CsGa3 (I-4m2): theory against experiment

### Volume
| source | value | notes |
|---|---|---|
| PET-OMat-S (machine-learned potential) | 27.21 Å³/atom | calculated |
| DFT-r2SCAN | 26.03 Å³/atom | calculated |
| DFT-PBE | 27.24 Å³/atom | calculated |
| lab | 26.96 Å³/atom | diffraction |

### Lattice constant c
| source | value | notes |
|---|---|---|
| DFT-PBE | 15.53 Å | calculated |
| lab | 15.314 Å | Ga3Rb type |

### Lattice constant a
| source | value | notes |
|---|---|---|
| DFT-PBE | 6.518 Å | calculated |
| lab | 6.39 Å | Ga3Rb type |
| lab | 6.393 Å | diffraction |
| lab | 6.4 Å | Ga3Rb type |